DFT results

We ran BEEF-vdW on a Zn-on-Al substitution (Zn_Al) (site 1 of 2) in RuNiCu2Al4 (#38) (1 out of 16) (remark: doubtful: it includes the strain energy of another functional's geometry) and found that its substitutional energy is 0.6 eV.
When MgCd3HgTe5 (#8) is calculated with PET-OMat-S (machine-learned potential), the bulk modulus B0 is 34 GPa.
We ran HSE06+D3 on bismuth telluride (#62) and found that its cell volume per atom is 35 Å3/atom. In the lab, Bi2Te3 (R-3m) shows a volume of 33.87 Å³/atom (diffraction).
We ran PBEsol on Hf substituting for Co in C15 TiCo2 (Fd-3m) (1 in 16) and found that its substitutional energy is 1.2 eV.
When a 2D form of ScSb5Se6Te3 (#8) (layer count 2) is calculated with r2SCAN+rVV10 (remark: doubtful), the ionization potential (IP) is 4.2 eV.
When the (010) surface of BeGeN2 (Pna21) (8.9 Å film) is calculated with HISS+SOC, the calculated energy band gap is 4.5 eV. As measured, bulk BeGeN2 (Pmc21) has a band gap of 4.9 eV (powder, diffuse reflectance).
When the neutral Ag vacancy (V_Ag) in Sr6AgIn (#12) (supercell of 32 atoms) is calculated with optB88-vdW, the density of electronic states g(E) within roughly 0.4 eV on either side of the Fermi level is 0.924 states/eV per atom.
When a Sr-on-Rb substitution (Sr_Rb) (10-fold site) in Rb4SSe (#166) (1 out of 16) is calculated with B3PW91, the total spin moment ms of the cell is 1 μ_B and the maximum site-projected spin moment is 0.015 μ_B.